When PtB (platinum boride) (Fmmm) is calculated with r2SCAN meta-GGA, the theoretical VBM–CBM gap is 0.00 eV.

We ran HSE06 hybrid DFT on a slab cut parallel to the (112̄0) plane of LaTaSi₃ (lanthanum tantalum silicide) (~9 Å thick, indexed on the ordered crystal's axes, outermost Si replaced by Sn) and found that its theoretical VBM–CBM gap is 0.00 eV.

When a freestanding sheet of AgGeS₂Se (C2/m) (thickness of 2 layers) is calculated with HSE06+D3(BJ), the theoretical VBM–CBM gap is 0.00 eV.

We ran HSE06 hybrid DFT on the (010) surface of Ag₂In intermetallic (Pnma) (6.3 Å thick film) and found that its theoretical VBM–CBM gap is 0.00 eV.

When ClCr₂F₂I₅Tl₄ (C2/m) is calculated with r2SCAN meta-GGA (remark: doubtful), the theoretical VBM–CBM gap is 0.00 eV.

When SrMg2Ag4 (I4/mmm) is calculated with r2SCAN meta-GGA, the theoretical VBM–CBM gap is 0.00 eV.

We ran HSE06 hybrid DFT on a (100)-oriented As₄Ga₅P surface (I4̄m2) (4.0 Å thick film) and found that its theoretical VBM–CBM gap is 2.27 eV. Experimentally, GaP0.2As0.8 (alloy, F-43m) has a band gap of 1.67 eV (polycrystal, 1e+17 carriers per cm³, 300 K, direct, electroreflectance).

We ran r2SCAN meta-GGA on ScAl₂ intermetallic (P6/mmm) and found that its theoretical VBM–CBM gap is 0.00 eV. In the lab, ScAl2 (C15 (Cu2Mg type), Fd-3m) shows a band gap of 0 eV (a metal, no gap).

When the (001) surface of SrP₂ (strontium phosphide) (P2₁/c) (5.9 Å thick film) is calculated with HSE06 hybrid DFT, the theoretical VBM–CBM gap is 0.89 eV. Experimentally, bulk SrP2 (P21/c) has a band gap of 1.3 eV (UV-vis spectroscopy).

We ran r2SCAN meta-GGA on Rb₂ZnGe (rubidium zinc germanide) (Cmcm) and found that its theoretical VBM–CBM gap is 0.70 eV.

We ran r2SCAN meta-GGA on FePd₃Au intermetallic (C2/c) and found that its theoretical VBM–CBM gap is 0.00 eV.

We ran HSE06 hybrid DFT on the (10-10) surface of Au5Al (P-62m) (8.6 Å film) and found that its theoretical VBM–CBM gap is 0.00 eV.

We ran r2SCAN meta-GGA on the (100) surface of Y₂ScGe₂ (yttrium scandium germanide) (P4/mbm) (3.6 Å thick film) and found that its theoretical VBM–CBM gap is 0.00 eV.

When Sb₄Sc₅Te (I4/m) is calculated with HSE06 hybrid DFT, the theoretical VBM–CBM gap is 0.00 eV.

We ran HSE06 hybrid DFT on Ba₂HfZr₂O₈ (barium hafnium zirconium oxide) (C2/m) and found that its theoretical VBM–CBM gap is 5.57 eV.

We ran r2SCAN+rVV10 on the (10-10) surface of CoNiGe (P-62m) (5.7 Å film) and found that its theoretical VBM–CBM gap is 0.00 eV.

We ran HSE06 hybrid DFT on the (001) surface of CaRuGa₂ intermetallic (Pnma) (8.8 Å thick film) and found that its theoretical VBM–CBM gap is 0.00 eV.

When a freestanding sheet of Ga₂SeTe (C2/m) (thickness of 2 layers) is calculated with HSE12, the theoretical VBM–CBM gap is 2.12 eV. In experiments on GaTe0.5Se0.5 (alloy, monoclinic, C2/m), the band gap is 1.8 eV (nanostructure, photoluminescence).

We ran HSE06 hybrid DFT on the (110) surface of Sc₄CoNi₃ intermetallic (P4/mmm) (11.0 Å thick film) and found that its theoretical VBM–CBM gap is 0.00 eV.

We ran DFT-LDA on the (110) surface of HfZrTi2N4 (P4mm) (6.6 Å film) and found that its theoretical VBM–CBM gap is 0.00 eV.

When the (110) surface of Co₃CuAl₄ intermetallic (P2/m) (4.6 Å thick film) is calculated with HSE06 hybrid DFT, the theoretical VBM–CBM gap is 0.00 eV.

When AlGePSr₂ (P2₁/m) is calculated with r2SCAN+D3(BJ), the theoretical VBM–CBM gap is 0.45 eV.

When the (110) surface of V₂MoRu₃ intermetallic (P4/mmm) (8.2 Å thick film) is calculated with HISS, the theoretical VBM–CBM gap is 0.00 eV.

We ran HSE06 hybrid DFT on UAs₂ (uranium arsenide) (P4/nmm) and found that its theoretical VBM–CBM gap is 0.00 eV. Measurements on it find a band gap of 0 eV (a metal, no gap).